Computed values

Task: estimate the r2SCAN+rVV10 with independent particles and HSE06's gap, where absorption reaches 1 per μm result for CsPbBiBr6 [P21] (gap: HSE06, wavelength: 589, thickness: 500) (remark: by direct transitions alone, 0.09 eV above the indirect gap).
Answer: photon energy at which the absorption coefficient reaches 1 μm⁻¹ 3.90 eV

Q: What does DFT (r2SCAN) give for Bi₂BaO₄ [P2₁/m]?
A: The ρ is 7.66 g/cc and the E_coh is 4.31 eV atom⁻¹.

Task: estimate the r2SCAN+rVV10 result for Lu₂O₆S [I-42m].
Answer: ρ 7.40 g/cc and E_coh 6.16 eV atom⁻¹

Q: What does r2SCAN+rVV10 give for HgTa₃Ti₂F₂ [C2/m]?
A: The ρ is 11.00 g/cc, the formation energy with respect to competing phases is 102 meV per atom, the E_coh is 5.84 eV atom⁻¹ and the density of states at the Fermi energy is 0.72 per eV per atom.

Task: estimate the r2SCAN+rVV10 result for AuKO₂ [Immm].
Answer: bulk modulus B 40 GPa

Task: estimate the DFT (r2SCAN) result for Pt₂CeB [P6₂22].
Answer: ΔEf -0.98 eV atom⁻¹

Q: What does DFT (r2SCAN) give for Ga₂SrN₂ [R-3m]?
A: The cell volume per atom is 14.4 Å3/atom.

As measured, TiMnO3 (R-3) has an ordered moment of 4.6 μB (for Mn, neutron diffraction).
Q: What does r2SCAN+U+rVV10 give for TiMnO₃-I?
A: The largest atomic magnetic moment is 4.14 μB, the μ_0M_s is 0.00 T and the min(E_non-FM) − EFM is -29 meV per magnetic atom.

Q: What does r2SCAN+U give for MnCoZnO₃ [Cc]?
A: The ρ is 5.09 g/cc and the formation energy with respect to competing phases is 16 meV per atom.

Task: estimate the DFT (r2SCAN) result for WHfC₂ [R-3m].
Answer: ΔEf -0.50 eV atom⁻¹

Task: estimate the DFT (PBE) result for GaGd₃S₆ [Pnnm].
Answer: ΔEf -1.65 eV atom⁻¹

Task: estimate the hybrid DFT (HSE06) result for CuAs₂Cl [C2/m].
Answer: calculated minimum vertical gap between the valence and conduction bands 1.37 eV

Task: estimate the DFT (r2SCAN) result for K2FeO3 [C2/c].
Answer: ρ 3.33 g/cc and E_coh 4.14 eV atom⁻¹

Task: estimate the DFT (r2SCAN) result for CoF₄ [P2₁/c].
Answer: largest atomic magnetic moment 2.16 μB, μ_0M_s 0.57 T and min(E_non-FM) − EFM 0.0 meV per magnetic atom

As measured, CrSi2 (P6422) has a volume of 12.02 Å³/atom (diffraction).
Q: What does DFT (r2SCAN) give for CrSi2 [P6422]?
A: The cell volume per atom is 11.6 Å3/atom.

Q: What does DFT (PBE) give for VAu4 [I4/m]?
A: The calculated band-gap energy is 0.00 eV.

Task: estimate the r2SCAN+rVV10 result for K₂CsBP₂ [I4/mmm].
Answer: ΔEf -0.50 eV atom⁻¹

Q: What does hybrid DFT (HSE06) give for KSb₂ [C2/m]?
A: The calculated band-gap energy is 0.68 eV.

Task: estimate the r2SCAN+rVV10 result for KNa2Bi [Fm-3m].
Answer: calculated minimum vertical gap between the valence and conduction bands 0.60 eV

Task: estimate the DFT (PBE) result for CsCl-type MgHo.
Answer: bulk modulus B 41 GPa

As measured, Cu3VO4 (I-42m) has an optical gap of 1.17 eV (roughly, at an unstated temperature, by diffuse reflectance, on a powder).
Task: estimate the DD-r2SCANH with spin-orbit coupling result for Cu3VO4 [I-42m].
Answer: calculated band-gap energy 1.32 eV

Task: estimate the DFT (r2SCAN) result for ThUSb2S2 [P4/nmm].
Answer: calculated band-gap energy 0.00 eV

Q: What does DFT (PBEsol) give for CrMnSi [P3m1]?
A: The ρ is 6.89 g/cc and the density of states at the Fermi energy is 0.97 per eV per atom.

Task: estimate the AFQMC on cohesion (against r2SCAN) result for Na3AlH6 [P21/c].
Answer: AFQMC correction to E_coh 0.02 eV atom⁻¹

Experimentally, SnAlCuS4 (α, cubic) has a density of 4.08 g/cm³ (direct density measurement).
Task: estimate the DFT (r2SCAN) result for SnAlCuS₄ [I-4].
Answer: ρ 3.65 g/cc, formation energy with respect to competing phases 32 meV per atom and E_coh 3.96 eV atom⁻¹

Q: What does r2SCAN+rVV10 give for BeK₂P₂ [Cmc2₁]?
A: The ΔEf is -0.55 eV atom⁻¹.

Task: estimate the DFT (r2SCAN) result for Ta₃SiN [Cmcm].
Answer: cell volume per atom 13.9 Å3/atom

Q: What does hybrid DFT (HSE06) give for LuOF [Pca2₁]?
A: The calculated band-gap energy is 6.29 eV.

Q: What does DFT (r2SCAN) give for MgYCsTe₃ [Cmcm]?
A: The calculated band-gap energy is 2.13 eV.

Q: What does DFT (PBE) give for MgLiCl₃ [Cmc2₁]?
A: The total magnetic moment per atom is 0.00 μB/atom.

Q: What does hybrid DFT (HSE06) give for HgMg₂F₆ [P-31m]?
A: The calculated minimum vertical gap between the valence and conduction bands is 5.75 eV, the ρ is 5.21 g/cc and the formation energy with respect to competing phases is 16 meV per atom.

Q: What does DFT (r2SCAN) give for In2S3 [R-3c]?
A: The shear elastic modulus is 28 GPa and the Young's modulus E is 74 GPa.